First-principles data

DFT-PBE gives zinc blende Sn0.5Ge0.5 a density of states within about 0.4 eV of the Fermi energy of 0.077 states/eV per atom, a Hill shear modulus of 29.05 GPa, a modulus of elasticity (Hill average) of 71.85 GPa, an enthalpy of mixing ΔH_mix with respect to pure Fd-3m germanium and Fd-3m tin of 28.43 meV/atom, a Voigt-Reuss-Hill Poisson ratio ν_VRH of 0.236 and a longitudinal acoustic velocity (polycrystalline average) of 3.989 km s⁻¹.
DFT (LDA) gives a neutral Zr vacancy defect (site 2 of 2) in ordered Hf0.25Zr0.75O2 in P-42m (24 atoms/cell) a total spin moment per cell of 4 μB and a largest atomic spin magnetic moment of 0.662 μB.
HSE06@PBE predicts that a slab cut parallel to the (110) plane of magnesium monoxide (MgO) (ca. 8 Å thick, outermost magnesium exchanged for cadmium) has an electron affinity (EA) of 4.11 eV.
DFT (LDA) gives a 2D sheet of MgBrI in P3m1 (thickness 1 layer) a cleavage energy of 0.12 J m⁻².
GFN1-xTB (tight binding) gives In on the Si site in ordered Ge0.75Si0.25 in P-3m1 (substituted fraction x = 1/8) a calculated energy of the lowest unoccupied state relative to the highest occupied state of 0.000 eV.
BLYP gives a sheet of Sb3GaSeS3Te2 (remark: doubtful: it includes the strain energy of another functional's geometry) an E_mix (reference: Sb3GaSe4Te2 and Sb3GaS4Te2 sheets of the same type) of 7.365 meV/atom.
DFT-PBE gives the (110) surface plane of anatase titanium(IV) oxide in I41/amd (5.4 Å thick) a calculated electronic band gap of 2.84 eV. Measurements on bulk TiO2 (anatase, I41/amd) find a band gap of 3.2 eV.
DFT-PBE predicts that the (001) surface of tetragonal scheelite BiVO4 in I41/a (5.8 Å film) has an E_vac − E_VBM of 7.29 eV.
DFT (LDA) predicts that the (010) surface of GeSiN2O in Cc (8.5 Å film) has an electron affinity (EA) of 4.43 eV.
MACE-MPA-0 (machine-learned potential) gives a neutral Si vacancy defect in A15 trichromium silicide (32-atom simulation cell, Si-rich chemical potentials) a formation energy of 4.05 eV.
DFT-PBEsol gives the (110) surface of L10 AuCu in P4/mmm (4.0 Å film) a ⟨dNN⟩ of 2.613 Å, a film thickness t from the outermost nuclear positions of 2.108 Å and a shortest interatomic distance d_min of 2.613 Å.
DFT-PBE predicts that a neutral Ga vacancy defect in GaAl2BNP3 in Amm2 (32 atoms/cell) has a calculated widest DOS gap near the Fermi level EF of 0.889 eV and a calculated energy of the lowest unoccupied state relative to the highest occupied state of 0.000 eV.
MS2 gives neutral interstitial S in ordered HfS0.5Se1.5 in P3m1 (-2% biaxial (0001) strain, 24-atom supercell, elemental reference states) (remark: doubtful: it includes the strain energy of another functional's geometry) a formation energy of 1.88 eV.
PET-OMat-S (machine-learned potential) predicts that the (100) surface plane of Al4CuTi in P4/nmm (6.0 Å thick) has an E_surf of 1.05 J m⁻².
DFT (LDA) gives neutral interstitial Ga in ordered Ga0.2Al0.8P in Imm2 (vs. pure elements, 30 atoms/cell) (remark: doubtful: it includes the strain energy of another functional's geometry) a formation energy of 3.07 eV.
DFT (LDA) gives C15 Al2Sc (remark: doubtful: it includes the strain energy of another functional's geometry) a formation energy per atom of -0.50 eV per atom. As measured, it has a formation enthalpy of -141.6 kJ/mol (reaction calorimetry).